Calculated properties

formula & space group & system & functional & V/N [Å^3/atom] & measured \\
\hline
Mo2S3Te & P3m1 & - & rVV10 & 20 & - \\
MgCd$_2$HgSSe$_3$ & Pm & - & DFT-r2SCAN & 27 & - \\
Na$_2$AcYS$_4$ & P2/m & 6 GPa & PET-MAD-S 1.6 (machine-learned potential) & 22 & - \\
La2CF2 & P-3m1 & - & DFT-PBEsol & 18 & - \\
Co$_4$Al$_3$Si & Im-3m & - & DFT-r2SCAN & 11 & - \\
YTiGe & P4/nmm & - & r2SCAN+SOC & 21 & volume = 20.85 Å³/atom (diffraction) \\
AlPSnS & P3m1 & - & PET-OMat-S+D3(BJ) (machine-learned potential) & 23 & - \\
Pt$_3$Tl & Pm-3m & - & HISS & 16 & - \\
ordered PdS$_{0.5}$Se$_{0.5}$ & P-4m2 & - & DFT-PBEsol & 20 & - \\
Ta$_2$Li & P2$_1$/m & - & DFT-PBEsol & 17 & - \\
ordered Mg$_{0.75}$Zn$_{0.25}$O & P-6m2 & (0001)-plane biaxial strain: -0.75% & DFT-r2SCAN & 11 & - \\
Zr2ZnC & R-3m & - & DFT-PBEsol & 16 & - \\